In2SeS (Pmn21) by DFT-LDA (remark: doubtful: it relaxed to a cell whose proportions differ from the given one's by over 8%) => volume 24 Å³ per atom
FePtSi4 (R-3m, no. 166) by GGA-PBE => density 6.938 g/cm³, mean distance to the nearest neighbour 2.327 Å, lattice constant a 3.810 Å, lattice constant c 20.75 Å, mean distance from the Pt site to its 8 nearest neighbours 2.545 Å
wurtzite InN by r2SCAN meta-GGA => volume 16 Å³ per atom [measured: volume = 15.39 Å³/atom (diffraction)]
InGaZnO4 (R3m), -1.2% biaxial strain in the (0001) plane by PET-OMat-S (machine-learned potential) => lowest optical phonon at the zone centre (negative if imaginary) 84.96 cm⁻¹
Ta2O3Se (P3m1, no. 156) by DFT-LDA => volume 14 Å³ per atom
hexagonal WO3 (P6/mmm, no. 191), +1% uniaxial deformation along [11-20] by GGA-PBE => mean electron effective mass 0.26 electron masses [measured: unstrained WO3 (P21/c): electron mass = 0.9 m_e (298 K, approximate value)]
monoclinic TiO, -3% (001) biaxial strain, out-of-plane dimension fixed by GGA-PBE (remark: doubtful: the average over energy may be far from the value at the Fermi level itself, and can even change the other way) => density of states within about 0.2 eV of the Fermi level 0.348 states/eV per atom
Rb2ScAgCl6 (P4/mmm) by GGA-PBEsol => formation energy -1.8 eV per atom
zinc-blende SnC by GGA-PBEsol => volume 16 Å³ per atom
ordered Hf0.25Ti0.75Si2 (C222, no. 21), (001) biaxial strain, ε = -3.6% by PBE+SOC => density of states within about 0.4 eV of the Fermi level 0.332 states/eV per atom
Zr2Co2In (P4/mbm, no. 127), +3% [100] uniaxial strain, lateral dimensions fixed by GGA-PBEsol => mean distance to the nearest neighbour 2.657 Å, shortest distance from Zr to its first shell of neighbours 2.650 Å, longest distance from Zr to its first shell of neighbours 2.719 Å
AgScSe2 (I4_1/amd, no. 141), +2% [110] uniaxial strain, lateral dimensions fixed by MACE-MPA-0 (machine-learned potential) => energy relative to the unstrained cell 2.614 meV/atom, uniaxial stress, positive in tension 1.810 GPa
CuInSSe (Cc) by HSE06 hybrid DFT => computed band gap 1.0 eV [measured: CuInSSe (I-42d): band gap = 1.25 eV (powder, diffuse reflectance)]
TaVWN3 (Amm2, no. 38), -1.2% uniaxial deformation along [001] by PET-OMat-S (machine-learned potential) => energy relative to the unstrained cell 2.537 meV/atom, uniaxial stress, positive in tension -6.860 GPa
Ruddlesden-Popper Ba2PbO4, +5.4% [001]/[110] shear strain by DFT-LDA => computed band gap 1.1 eV [measured: unstrained Ba2PbO4 (I4/mmm): band gap = 1.45 eV (powder, diffuse reflectance)]
L12 Ni3Fe (Pm-3m, no. 221) by TPSS => net magnetic moment 1.2 μB per atom [measured: saturation moment per atom = 1.22 μB (single crystal, 300 K, atomically ordered, volume magnetization)]
ordered Hf0.5Zr0.5SiO4 (I-4, no. 82) by MS2 (remark: doubtful: it includes the strain energy of another functional's geometry) => formation energy -3.1 eV per atom
CsCl-type ZrRu, (001) biaxial strain, ε = +2.4% by GGA-PBE => volume 18 Å³ per atom [measured: unstrained ZrRu (Pm-3m): volume = 17.21 Å³/atom (diffraction)]
PrH3O3 (P63/m) by GGA-PBE => largest spin moment on one atom 1.890 μB
RhCd2 (P4/mmm, no. 123), (001) biaxial strain, ε = -0.8% by MACE-MPA-0 (machine-learned potential) => energy relative to the unstrained cell 0.830 meV/atom, mean in-plane stress, positive in tension -0.771 GPa
A15 Mo3Ga, (110) biaxial strain, ε = +2.4% by GGA-PBEsol => volume 15 Å³ per atom [measured: unstrained Mo3Ga (Pm-3n): volume = 15.05 Å³/atom (45 K, diffraction)]
Cs2PbSnBr6 (P4/m) by GGA-PBEsol => volume 39 Å³ per atom
ZnAl2P2I2 (C2, no. 5), +2% (001) biaxial strain, out-of-plane dimension fixed by HSE06@PBE => computed band gap 1.8 eV
Fe5Co4Ni (P4/mmm) by GGA-PBEsol => lattice constant a 2.819 Å, lattice constant c 13.81 Å, density 8.685 g/cm³, mean distance to the nearest neighbour 2.421 Å, shortest distance from Co to its first shell of neighbours 2.410 Å, longest distance from Co to its first shell of neighbours 2.819 Å